At the HSE06 hybrid DFT level, Hf$_2$Nb$_2$NiPd (P4mm, tetragonal) shows a density of states within about 0.4 eV of the Fermi level of 0.612 states/eV per atom.

According to r2SCAN meta-GGA, Pt2Co5NiGe4 (Fmm2) has a density of states within about 0.4 eV of the Fermi level of 0.515 states/eV per atom, a spin polarisation near the Fermi level of -49.37 % and a largest spin moment on one atom of 1.624 μB.

According to HSE06 hybrid DFT, LaMo$_2$C$_2$ (I4/mmm, tetragonal) has a density of states within about 0.4 eV of the Fermi level of 0.393 states/eV per atom and a highest zone-centre vibration of the computed cell of 562.7 cm⁻¹.

According to GGA-PBEsol, La$_2$CoIrGe$_2$ (P$\bar{4}$m2, tetragonal) has a density of states within about 0.4 eV of the Fermi level of 0.804 states/eV per atom, a spin polarisation near the Fermi level of 10.53 %, a highest zone-centre vibration of the computed cell of 247.5 cm⁻¹, a largest spin moment on one atom of 0.319 μB and an energy of mixing from LaCoGe and LaIrGe in the P4/nmm structure of 20.20 meV/atom.

At the TASK level, Cd$_2$SnPbSb$_4$ (I$\bar{4}$, tetragonal) shows a density of states within about 0.4 eV of the Fermi level of 0.069 states/eV per atom.

According to WC, Pd6AgAu3Sn2 (Cm) has a density of states within about 0.4 eV of the Fermi level of 0.317 states/eV per atom.

At the r2SCAN+rVV10 level, Ta$_4$NiIr$_7$ (C2/m, monoclinic) shows a density of states within about 0.4 eV of the Fermi level of 0.534 states/eV per atom and an energy of mixing from TaIr2 and TaNi2 in the Cmmm structure of -10.17 meV/atom.

At the GGA-PBEsol level, ScIn2S4 (Imma) shows a density of states within about 0.4 eV of the Fermi level of 0.399 states/eV per atom, a shear modulus (Hill average) of 16.14 GPa, a Young's modulus (Hill average) of 44.63 GPa, a Poisson's ratio (Hill average) of 0.382, a longitudinal speed of sound in a polycrystal of 4.498 km/s and a transverse speed of sound in a polycrystal of 1.964 km/s.

According to r2SCAN meta-GGA, Rh$_3$Pd$_2$PtO$_6$ (C2/m, monoclinic) has a density of states within about 0.4 eV of the Fermi level of 0.177 states/eV per atom, a highest zone-centre vibration of the computed cell of 681.8 cm⁻¹ and an energy of mixing from RhPdO2 and RhPtO2 in the R-3m structure of 1.353 meV/atom.

At the r2SCAN meta-GGA level, CaNbB$_4$ (P6/mmm, hexagonal) shows a density of states within about 0.4 eV of the Fermi level of 0.274 states/eV per atom.

At the HISS level, Nb$_4$S$_3$Se$_5$ (P3m1, trigonal) (-2.4% [1$\bar{1}$00] uniaxial strain) shows a density of states within about 0.4 eV of the Fermi level of 0.590 states/eV per atom.

At the r2SCAN meta-GGA level, HfZrTiMnAl3 (P3m1) (remark: doubtful) shows a density of states within about 0.4 eV of the Fermi level of 0.538 states/eV per atom, a spin polarisation near the Fermi level of 27.98 %, a highest zone-centre vibration of the computed cell of 468.6 cm⁻¹, a largest spin moment on one atom of 3.451 μB and an energy of mixing from Hf2TiMnAl3 and Zr2TiMnAl3 in the P6mm structure of 0.647 meV/atom.

According to GGA-PBEsol, SrAgSi$_3$ (Fmm2, orthorhombic) has a density of states within about 0.4 eV of the Fermi level of 0.255 states/eV per atom.

According to HSE06 hybrid DFT, MgIn$_4$GaO$_8$ (R3m, rhombohedral) has a density of states within about 0.4 eV of the Fermi level of 0.079 states/eV per atom and an energy of mixing from MgGa5O8 and MgIn5O8 in the F-43m structure of 13.91 meV/atom.

According to SCAN, Ti$_6$MoWCo$_4$ (I4/mmm, tetragonal) has a density of states within about 0.4 eV of the Fermi level of 0.878 states/eV per atom.

According to HSEsol+SOC, Pt3Cd (R-3m) has a density of states within about 0.4 eV of the Fermi level of 0.643 states/eV per atom.

At the DFT-LDA level, Ta$_5$Ni (P2/m, monoclinic) shows a density of states within about 0.4 eV of the Fermi level of 1.013 states/eV per atom.

At the HSE06 hybrid DFT level, TaNbCr4 (I-4m2) shows a density of states within about 0.4 eV of the Fermi level of 0.640 states/eV per atom, a highest zone-centre vibration of the computed cell of 416.7 cm⁻¹ and an energy of mixing from TaCr2 and NbCr2 in the Fd-3m structure of -0.639 meV/atom.

According to MS-B86bl, VTaNbC$_3$ (P$\bar{3}$m1, trigonal) (at the lattice parameters of TiTaNbC$_3$) has a density of states within about 0.4 eV of the Fermi level of 0.433 states/eV per atom.

According to GFN1-xTB (tight binding), Ge$_{13}$C (I$\bar{4}$m2, tetragonal) (under biaxial strain of +1% in the (001) plane) has a density of states within about 0.4 eV of the Fermi level of 0.098 states/eV per atom, an energy relative to the unstrained cell of 1.632 meV/atom and a mean in-plane stress, positive in tension of 1.136 GPa.

According to vdW-DF2, MnGa$_4$ (Im$\bar{3}$m, cubic) has a density of states within about 0.4 eV of the Fermi level of 0.485 states/eV per atom and a largest spin moment on one atom of 1.752 μB. Measurements on it find an ordered moment of 0.8 μB (for Mn, at 1.5 K, by neutron powder diffraction, on a polycrystal).

At the WC level, ScIrCoAl (I-4m2) shows a density of states within about 0.4 eV of the Fermi level of 0.337 states/eV per atom.

According to optB88-vdW, Si3C2Ge (Cm) has a density of states within about 0.4 eV of the Fermi level of 0.150 states/eV per atom.

At the DFT-LDA level, SnHfTa$_2$S$_8$ (P2/m, monoclinic) shows a density of states within about 0.4 eV of the Fermi level of 0.404 states/eV per atom.

According to TM, Mg$_4$Mn$_4$Si$_3$Ge (I4mm, tetragonal) (+1.5% [110] uniaxial strain) (remark: not the ground state; doubtful: the cell isn't fully relaxed) has a density of states within about 0.4 eV of the Fermi level of 0.525 states/eV per atom, a spin polarisation near the Fermi level of -18.97 %, a largest spin moment on one atom of 2.117 μB, an energy relative to the unstrained cell of 1.442 meV/atom and a uniaxial stress, positive in tension of 1.872 GPa.

At the LDA+SOC level, ZrIr$_2$Fe (P4/mmm, tetragonal) shows a density of states within about 0.4 eV of the Fermi level of 1.092 states/eV per atom, a largest spin moment on one atom of 1.592 μB and a largest orbital moment on one atom, in size of 0.120 μB.

At the r2SCAN+D3(BJ)-ATM level, TaAu$_2$ (P2$_1$/m, monoclinic) shows a density of states within about 0.4 eV of the Fermi level of 0.527 states/eV per atom.

At the r2SCAN+D3(BJ) level, Ti$_2$Mo$_2$S$_5$Se$_3$ (P3m1, trigonal) shows a density of states within about 0.4 eV of the Fermi level of 0.249 states/eV per atom.

According to HSE06 hybrid DFT, Lu3ScZn2In2 (I4mm) has a density of states within about 0.4 eV of the Fermi level of 0.477 states/eV per atom, a shear modulus (Hill average) of 38.09 GPa, a Young's modulus (Hill average) of 96.25 GPa, a highest zone-centre vibration of the computed cell of 199.7 cm⁻¹, an energy of mixing from Sc2ZnIn and Lu2ZnIn in the P4/mmm structure of 6.029 meV/atom and a Poisson's ratio (Hill average) of 0.263.

At the WC level, Ga7P3Bi3Sb (R3m) shows a density of states within about 0.4 eV of the Fermi level of 0.119 states/eV per atom.

At the optB88-vdW level, Pd$_5$Pb$_7$ (I4mm, tetragonal) shows a density of states within about 0.4 eV of the Fermi level of 0.470 states/eV per atom.

According to r2SCAN meta-GGA, TiMoGeC3 (P3m1) (+1.6% biaxial strain in the (0001) plane) has a density of states within about 0.4 eV of the Fermi level of 0.182 states/eV per atom, an energy relative to the unstrained cell of 7.485 meV/atom and a mean in-plane stress, positive in tension of 5.668 GPa.